Compound  Space group  System  Functional  Remark  Result  lab value
Zn6S5Se  P3m1  -3% biaxial strain in the (0001) plane  GLLB-SC  -  calculated Eg (direct) 2.749 eV  -
SnSeS  Imma  -  PBE  -  average volume per atom 26.8 Å^3/atom  -
2H-MoS2  -  under an applied pressure of 1 GPa  LDA  -  bulk modulus 79 GPa  MoS2 (P63/mmc) at ambient pressure: bulk modulus 53.4 GPa (powder, energy-dispersive synchrotron XRD in a diamond anvil cell)
NiCoPd  P3m1  -  PBE  -  D_calc 9.846 g/cm^3; avg. NN distance rNN 2.508 Å; unit-cell edge length a 2.632 Å; c-axis lattice parameter 6.299 Å; mean distance between the nickel site and the 12 closest atoms 2.596 Å  -
In3ScN4  P3m1  keeping the In3AlN4 lattice  r²SCAN  -  bulk modulus 190 GPa  -
BiPO4  Cmcm  under an applied pressure of 3 GPa  PW91  -  calculated Eg (direct) 4.255 eV  -
InGa2P3  P3m1  -  PBEsol  -  heat of formation -0.30 eV/atom  -
WCo2Cu  P3m1  -  MACE-MPA-0 (machine-learned potential)  -  heat of formation 0.26 eV/atom  -
Fe4AsP  P4mm  -  SevenNet-0 (machine-learned potential)  -  stiffness matrix element C11 168.6 GPa; stiffness matrix element C12 97.57 GPa; stiffness matrix element C13 114.8 GPa; stiffness matrix element C33 273.9 GPa; stiffness matrix element C44 -41.42 GPa  -
Zn2InGaO5  P63/mmc  ε_biax = -1.5% in the (0001) plane  PET-OMat-S (machine-learned potential)  -  E_strain 4.333 meV atom⁻¹; average in-plane normal stress (+ tensile, − compressive) -3.861 GPa  -
Hf4Co7Ge6  Im-3m  -  PBE  -  heat of formation -0.59 eV/atom  -
SnSi3  C2  -  PBE+SOC  -  DOS within ~0.2 eV of EF 0.167 states/eV per atom  -
YHf2V  Pmm2  -  PET-OMat-S (machine-learned potential)  -  heat of formation 0.34 eV/atom  -
NbTa3Si4  Pmm2  -  rev-vdW-DF2  doubtful: it includes the strain energy of another functional's geometry  heat of formation -0.25 eV/atom  -
Ga3PAs2  Cm  -  MACE-MPA-0 (machine-learned potential)  -  minimum optical phonon frequency ω_min at the Γ point (imaginary modes negative) 69.66 cm-1  -
La2VFe16  R3m  -  PBE  -  heat of formation 0.04 eV/atom  -
CaZrMn4Si4  C2/m  -  PBE  -  DOS within ~0.2 eV of EF 0.536 states/eV per atom; spin polarization near the Fermi level 8.93 %; largest local magnetic moment (spin contribution) 1.865 μ_B  -
Ba2TiSnO6  P4/mmm  ε_biax = -2.25% in the (110) plane  PBEsol  -  out-of-plane strain normal to (110) 1.429 %  -
Ta2WN3  P-6  -  LDA  -  average volume per atom 10.9 Å^3/atom  -
Sn6O  P-31c  -  r2SCAN+rVV10  -  heat of formation -0.09 eV/atom  -
39R-SiC  R3m  ε_biax = +3% in the (11-20) plane  EDIP (force field)  -  average volume per atom 10.8 Å^3/atom  unstrained SiC (P3m1): volume 10.33 Å³/atom (diffraction)
In4PAsSb2  R3m  -1% biaxial strain in the (0001) plane  PBE  -  average volume per atom 32.2 Å^3/atom  -
KCrH3  Pm-3m  -  r²SCAN  -  average volume per atom 11.7 Å^3/atom  -
WS2  P63/mmc  ε_biax = +2% in the (0001) plane  LDA  -  E_strain 12.86 meV atom⁻¹; average in-plane normal stress (+ tensile, − compressive) 5.856 GPa  -
Mo2SSe3  -  atomically thin sheet, -1.5% in-plane biaxial strain  PBEsol  doubtful  EA 4.02 eV  -
Ge3SSeTe  P3m1  ε_biax = -2.25% in the (11-20) plane  revPBE  doubtful: the k-points may have missed a band edge, or a crossing of bands  calculated Eg 0.27 eV  -
YSc4BN6  P4mm  -  PBEsol  -  average volume per atom 11.4 Å^3/atom  -
WMoS2Se2  P-6m2  -  PBEsol+D3(BJ)-ATM  doubtful  ⟨ε∞⟩ 13.71  -
PtInSn  P4/mmm  -  r²SCAN  doubtful: it includes the strain energy of another functional's geometry  heat of formation -0.55 eV/atom  -
Zr2AlC MAX phase  P63/mmc  ε_biax = -3% in the (0001) plane  WC  -  DOS within ~0.2 eV of EF 0.408 states/eV per atom  -
HfZrO4  R-3m  -  SevenNet-0 (machine-learned potential)  -  average volume per atom 11.1 Å^3/atom  -
MgCu2TiO4  C2/m  +3% (100) biaxial strain, out-of-plane dimension fixed  LDA  -  calculated Eg (direct) 0.927 eV  -